formula  symmetry  case  method  result  expt.
monoclinic Cu2SiTe3  Cc  -  r2SCAN+rVV10  net magnetic moment μ 0.00 μ_B/atom  -
monoclinic Fe2Ca2NaO5  C2  -  PBE+U  net magnetic moment μ 0.00 μ_B/atom  -
orthorhombic potassium metaphosphate (KPO3)  Pnma  -  DFT-r2SCAN  volumetric mass density 2.43 g/cc; decomposition energy (negative if stable) 13 meV/atom; cohesive energy per atom 4.99 eV atom⁻¹  KPO3 (phase not stated): density 2.393 g/cm³
Chevrel Mo6MgS8  -  -  DFT-r2SCAN  net magnetic moment μ 0.00 μ_B/atom  -
triclinic K3Co2O7P  P1  -  DFT-PBE  net magnetic moment μ 0.00 μ_B/atom  -
orthorhombic iron dinitride (FeN2)  Pnnm  -  DFT-PBE  formation energy 0.20 eV atom⁻¹  -
tetragonal copper(I) vanadate (Cu3VO4)  I-42m  -  DFT-PBE  net magnetic moment μ 0.00 μ_B/atom  -
monoclinic Bi2Ge7Te10  Cm  -  DFT-HSE06  computed Eg 0.85 eV  -
Ba3CoNb2O9  P-3m1  -  DFT-r2SCAN  spin polarisation of the current along its most favourable direction 0.0 %; maximal altermagnetic spin-splitting energy 0.00 eV; mean altermagnetic spin-splitting energy ⟨ΔE⟩ 0.000 eV  -
GdFeO3  Pnma  -  DFT-PBE  mean atomic volume 11.7 Å³/atom  volume 11.50 Å³/atom (diffraction)
monoclinic SnLi2Se3  Cc  -  DFT-HSE06  computed Eg 2.20 eV  -
monoclinic FeP2O4F4  C2  -  r2SCAN+U  volumetric mass density 2.60 g/cc; decomposition energy (negative if stable) 14 meV/atom  -
monoclinic Al2MnO5  C2/m  -  r2SCAN+U  rigidity modulus 103 GPa; Young's modulus (Y) 253 GPa  -
tetragonal Pt2Gd  I41/amd  -  DFT-r2SCAN  volumetric mass density 14.15 g/cc; cohesive energy per atom 6.13 eV atom⁻¹; DOS at the Fermi level 0.37 per eV per atom  -
RbGeH3  P21/m  -  G0W0 from r2SCAN, before the exciton  computed fundamental gap from G0W0 without electron–hole interaction 4.47 eV  -
orthorhombic Ta4O7Cl5  Pmmm  -  DFT-r2SCAN  formation energy -2.51 eV atom⁻¹  -
tetragonal lithium yttrium molybdate (LiYMo2O8)  I-4  -  DFT-r2SCAN  volumetric mass density 4.73 g/cc; decomposition energy (negative if stable) -2 meV/atom; cohesive energy per atom 5.91 eV atom⁻¹  LiYMo2O8 (scheelite, I41/a): density 4.67 g/cm³ (single crystal)
monoclinic vanadium pentachloride (VCl5)  C2/m  -  DFT-HSE06  computed minimum direct energy gap 2.07 eV  -
orthorhombic ZnSr2Sb2  Ibam  -  r2SCAN+rVV10  volumetric mass density 5.11 g/cc; cohesive energy per atom 3.25 eV atom⁻¹  -
monoclinic SnGa2BaSe6  C2/c  -  r2SCAN+rVV10  formation energy -0.93 eV atom⁻¹  -
CsFeF3  I4/mcm  -  r2SCAN+U  formation energy -2.75 eV atom⁻¹  -
hexagonal Sb2Te  P-3m1  -  DFT-HSE06  computed Eg 0.00 eV  -
orthorhombic FeZn2O3  Cmc21  -  DFT-HSE06  formation energy -1.51 eV atom⁻¹  -
RbTl2AlF6  Fm-3m  -  DFT-r2SCAN  volumetric mass density 6.08 g/cc; decomposition energy (negative if stable) 23 meV/atom; cohesive energy per atom 4.31 eV atom⁻¹  -
cubic SnCuMg  F-43m  -  DFT-PBE  volumetric mass density 5.63 g/cc; decomposition energy (negative if stable) -45 meV/atom; cohesive energy per atom 2.91 eV atom⁻¹; DOS at the Fermi level 0.35 per eV per atom  -
MgReO4  P2/c  -  DFT-r2SCAN  mean atomic volume 10.9 Å³/atom  -
tetragonal RuNbTi2  P4/mmm  -  the learned potential PET-MAD, at its own relaxed structure and not DFT's  volume V after geometry optimisation with a machine-learned force field 16.12 Å³/atom; MLIP formation energy (MLIP-relaxed structures) -0.431 eV atom⁻¹; MLIP energy above competing phases (MLIP-relaxed structures) 25 meV/atom  -
rhombohedral zinc sulfate (ZnSO4)  R-3  spin-restricted  DFT-r2SCAN  volumetric mass density 1.89 g/cc; cohesive energy per atom 4.15 eV atom⁻¹  ZnSO4 (Pnma): density 3.8 g/cm³, cohesive energy 2389 kJ/mol (enthalpy of atomisation at 298.15 K)
cubic SnTcTi2  Fm-3m  -  DFT-r2SCAN  mean atomic volume 16.6 Å³/atom  -
HfPtCu  P4/nmm  -  DFT-r2SCAN  net magnetic moment μ 0.00 μ_B/atom  -
tetragonal MoTaSr2O6  P4/mbm  -  DFT-r2SCAN  net magnetic moment μ 0.00 μ_B/atom  -
Na2TiO3  C2/c  -  DFT-r2SCAN  computed Eg 2.78 eV  -